CrOCl, Se-on-Cl substitution in a sheet, 25% Se-doped
functional: LDA
remark: doubtful
work function: 5.5 eV

L12 FePd₃ (space group #221)
functional: r2SCAN
density of states within about 0.4 eV of the Fermi level: 0.761 states/eV per atom
spin polarisation near the Fermi level: -44.04 %
largest spin moment on one atom: 3.512 μB
lab value: ordered moment 2.73 μB (ordered AuCu3 type, for Fe)

orthorhombic NiFeB₂ (space group #38), (0 1 0) surface, 4.4 Å slab
functional: PBE
density of states within about 0.2 eV of the Fermi level: 0.752 states/eV per atom
spin polarisation near the Fermi level: -24.49 %
largest spin moment on one atom: 2.142 μB

rhombohedral Al₂NP (space group #160), neutral vacancy on the Al sublattice (4-fold site), supercell size: 28 atoms
functional: LDA
largest shift of a host atom: 0.732 Å

ZnTe, (1 1 0) surface, 8.5 Å slab
functional: HSE06@PBE
calculated band gap: 2.7 eV
lab value: bulk ZnTe (F-43m): band gap 2.28 eV (298 K)

monoclinic WNbSe₄ (space group #12)
functional: PBE+D3(BJ)
formation energy: -0.7 eV/atom

Al₄TeSeS₂, neutral vacancy on the Te sublattice in a sheet, supercell size: 32 atoms
functional: HSE06@PBE
remark: doubtful
electron affinity: 3.8 eV

PtPdTe2Se2 (space group Pm), I substituting for Te (next to 2 Pd and 1 Pt), 1 in 8
functional: r2SCAN
density of states within about 0.4 eV of the Fermi level: 0.337 states/eV per atom

rhombohedral CdK₄As₂ (space group #166), Sr-on-K substitution (10-fold site), sublattice concentration 1/16
functional: PBEsol
substitution energy: -0.4 eV

monoclinic Ti₂SiGe (space group #12)
functional: LDA
remark: doubtful: it includes the strain energy of another functional's geometry
formation energy: -0.6 eV/atom

orthorhombic Ta₂O₅ (space group #65), (0 1 0) surface, 19.5 Å slab
functional: revPBE
calculated band gap: 1.0 eV
lab value: bulk Ta2O5 (phase not stated): band gap 4.0 eV (approximate)

NiSi2 (space group Fm-3m), (111) surface, 15.6 Å film
functional: PBE
remark: doubtful: it includes the strain energy of another functional's geometry
surface energy: 1.0 J/m2

monoclinic GeSi₂ (space group #12), (0 0 1) surface, H-passivated thin film, t = 13.5 Å
functional: HSE06@PBE
calculated band gap: 1.4 eV

trigonal Ga₈Se₅S₃ (space group #156), neutral native Ga interstitial, 48-atom simulation cell, with respect to the elemental phases
functional: rVV10
remark: doubtful: it includes the strain energy of another functional's geometry
formation energy: 1.7 eV

ZrPtGe2 (space group Pmn21), (100) surface, 6.2 Å film
functional: PBE
surface energy: 1.1 J/m2

trigonal AlGaInN₃ (space group #156), C-on-N substitution (next to 1 Al and 3 Ga), 16.7% C-doped
functional: WC
remark: doubtful
net spin moment of the cell: 0.161 μB
largest spin moment on one atom: 0.058 μB

tetragonal InSc₃N₄ (space group #139)
functional: r2SCAN
lattice constant a: 4.537 Å
lattice constant c: 9.101 Å

tetragonal Ta₂N (space group #141), (1 1 0) surface, 7.7 Å slab
functional: optB86b-vdW
work function: 3.9 eV

SiC (space group Pm)
functional: GFN1-xTB (tight binding)
volume: 12 Å³/atom
lab value: SiC (R3m): volume 10.34 Å³/atom (diffraction)

monoclinic NbTa₄C₅ (space group #12), Ti-on-Ta substitution (site 2 of 2), sublattice concentration 1/12
functional: r2SCAN
lattice constant a: 10.46 Å
lattice constant b: 3.156 Å
lattice constant c: 7.734 Å
mean distance from the doped site to its 6 nearest neighbours: 2.215 Å
change in volume per atom: -0.532 %

CdI2-type PtSe₂, sheet, 1-layer
functional: PBE+D3(BJ)
mean distance to the nearest neighbour: 2.517 Å
height between the outermost atoms: 2.656 Å
lattice constant a: 3.703 Å

orthorhombic Li₂SiO₃ (space group #36), (1 1 0) surface, 14.0 Å slab
functional: PBEsol+D3
electron affinity: 1.3 eV

orthorhombic MgGeO₂ (space group #62), (0 0 1) surface, 5.0 Å slab
functional: r2SCAN
mean distance to the nearest neighbour: 1.877 Å
distance between the film's outermost nuclei: 3.768 Å
shortest distance between two atoms: 1.825 Å

monoclinic Ga₃InAl₂Sb₆ (space group #5)
functional: SevenNet-0 (machine-learned potential)
formation energy: 0.1 eV/atom